Calculated properties

| Formula | Symmetry | System | Method | Remark | Result | lab value |
|---|---|---|---|---|---|---|
| IrInO4 | P2/c | - | SCAN+rVV10 | - | N(E) within ~0.4 eV of EF 0.683 states/eV per atom | - |
| Mo2Se3Te | - | substitutional arsenic impurity at the selenium site (site 2 of 3) in a sheet, substitution level 1/18 | LDA | doubtful | E_vac − EF 5.58 eV | - |
| Ta2Nb3C2N3 | P3m1 | neutral vacant niobium site (site 2 of 3), simulation box of 40 atoms | GGA-PBEsol | - | N(E) within ~0.4 eV of EF 0.398 states/eV per atom | - |
| YScAl2O6 | Pmn21 | - | HSE06 | - | volume per atom 9.7 Å^3/atom | - |
| Hf3Ti3GeSi2 | P31m | substitutional tantalum impurity at the hafnium site, substitution level 1/9 | MVS | - | N(E) within ~0.4 eV of EF 0.462 states/eV per atom | - |
| nickel disilicide | I4/mmm | -0.75% biaxial strain in the (001) plane | LDA | - | N(E) within ~0.4 eV of EF 0.288 states/eV per atom | - |
| Os4Si3Ge | R3 | - | TM | - | strong-absorption onset (α = 10 μm⁻¹) 0.950 eV; 589 nm reflectivity 47.09 %; index of refraction n for 589 nm light 4.620; extinction coefficient κ (λ = 589 nm) 1.828; index of refraction n for 193 nm light 3.372; extinction coefficient κ (λ = 193 nm) 2.564 | - |
| Sc3Co2Si4 | C2/m | - | r²SCAN | - | lattice parameter a 9.898 Å; lattice constant b 3.905 Å; c-axis lattice parameter 7.459 Å; volumetric mass density 4.408 g/cm^3; avg. NN distance rNN 2.405 Å; lattice parameter β (conventional cell) 107.4 degrees | - |
| GaAl3N3Sb | - | 2D slab | GGA-PBEsol | doubtful | N(E) within ~0.4 eV of EF 0.145 states/eV per atom | - |
| NaLiPo | P4/nmm | neutral Po vacancy, 24-atom cell, from the pure elements | HSE06 | doubtful: it includes the strain energy of another functional's geometry | ΔEf 3.70 eV | - |
| ScTl2InBr6 | R3 | neutral vacant thallium site (site 2 of 2), simulation box of 30 atoms | LDA | doubtful: the moment doesn't fit the electron count, so bands are partly filled on this k-mesh | net μ_spin per cell 0.805 μB; maximum local spin moment 0.340 μB | - |
| MnRhTe | - | (110) surface slab, ca. 11 Å thick, in the ordered crystal's own setting, outermost Mn sites occupied by Cd | HSE06 | - | net magnetic moment μ 0.80 μ_B/atom | - |
| HfPtPdCu | I-4m2 | - | GGA-PBEsol | - | volume per atom 15.1 Å^3/atom | - |
| barium hexafluoridorhodate(IV) | R-3m | substitutional sulfur impurity at the fluorine site, substitution level 1/18 | r²SCAN | doubtful: the reference from which the result counts may be unsound | energy of substitution 3.20 eV | - |
| Ca2ScAgTe4 | P2/m | substitutional copper impurity at the calcium site (site 2 of 2), substitution level 1/8 | HSE06 | - | calculated largest energy gap near the Fermi level 0.543 eV; calculated energy of the lowest unoccupied state relative to the highest occupied state 0.000 eV | - |
| CdSe | R3m | - | r²SCAN | - | lattice parameter a 4.339 Å; c-axis lattice parameter 31.86 Å | - |
| Bi3SbTe6 | P21/m | (010) surface, thickness t = 6.5 Å | HISS | doubtful: it includes the strain energy of another functional's geometry | E_surf 0.36 J m-2 | - |
| CrPt | P4/mmm | (101) surface, 8.7 Å film | GGA-PBEsol | not the ground state; doubtful | N(E) within ~0.2 eV of EF 1.123 states/eV per atom | - |
| CaMgGa2 | Fm-3m | substitutional manganese impurity at the magnesium site, substitution level 1/8 | SOGGA | doubtful: the moment doesn't fit the electron count, so bands are partly filled on this k-mesh | net μ_spin per cell 3.522 μB; maximum local spin moment 3.564 μB | - |
| La8SiBi5 | I-4 | neutral Si-on-Bi antisite (site 2 of 2), 28-atom cell, from the pure elements | SevenNet-0 (machine-learned potential) | - | ΔEf 0.63 eV | - |
| Mg2PdSn2 | I41/amd | (001) surface, thickness t = 9.8 Å | mBEEF | - | E_vac − EF 4.12 eV | - |
| lutetium disilicate | P41212 | neutral vacant oxygen site (site 4 of 4), simulation box of 44 atoms | PBEsol+D3 | - | calculated largest energy gap near the Fermi level 2.938 eV; calculated energy of the lowest unoccupied state relative to the highest occupied state 2.938 eV | undoped Lu2Si2O7 (C2/m): optical gap = 7.15 eV (10 K, exciton peak in synchrotron VUV luminescence excitation) |
| In5Al3Sb8 | Amm2 | substitutional germanium impurity at the antimony site (site 4 of 6), substitution level 1/16 | MS0 | - | energy of substitution 0.81 eV | - |
| Fe5CoPt4 | Pmmm | Ni substituting for Co, 1 in 4 | r²SCAN | - | lattice parameter a 2.734 Å; lattice constant b 3.615 Å; c-axis lattice parameter 13.62 Å; average of the 12 shortest interatomic distances from the doping site 2.604 Å; relative variation of the volume per atom -0.202 % | - |
| SrMg4Ge3 | P4/mmm | - | vdW-DF3-opt1 | - | N(E) within ~0.4 eV of EF 0.190 states/eV per atom | - |
| Ti2Sn2S5Se3 | Cm | As substituting for S (site 3 of 4), 1 in 10 | r2SCAN+D3(BJ)-ATM | doubtful: it includes the strain energy of another functional's geometry | energy of substitution 2.07 eV | - |
| Na2Mn3Cl8 | R-3m | - | DD-r2SCANH | - | calculated largest energy gap near the Fermi level 6.841 eV; calculated energy of the lowest unoccupied state relative to the highest occupied state 6.841 eV; maximum local spin moment 4.615 μB | - |
| MnAu2Ag | I-4m2 | (100) surface, thickness t = 4.0 Å | PBEsol+DMFT | - | highest long-lived on-site d-electron moment in the paramagnetic (PM) phase 4.041 μB; maximum equal-time d-shell moment 4.093 μB | - |
| Li2SrAsH | Cmcm | - | PET-OMat-S (machine-learned potential) | - | volume per atom 17.4 Å^3/atom | - |
| In4AlP2As3 | Cm | neutral aluminum-on-phosphorus antisite defect (next to 1 Al and 3 In), vs. pure elements, 30 atoms/cell | GGA-PBEsol | doubtful | ΔEf 2.80 eV | - |
| Ga3AlN4 | R3m | S substituting for N (site 4 of 4), 1 in 16 | r²SCAN | - | lattice parameter a 3.206 Å; c-axis lattice parameter 31.34 Å; average of the 4 shortest interatomic distances from the doping site 2.266 Å; relative variation of the volume per atom 4.378 % | - |
| dithallium carbonate | C2/m | neutral vacant thallium site (4-fold site), simulation box of 36 atoms | r²SCAN | - | average outward displacement of the defect's nearest neighbors -0.006 Å; maximum host-atom displacement Δr_max 0.326 Å | - |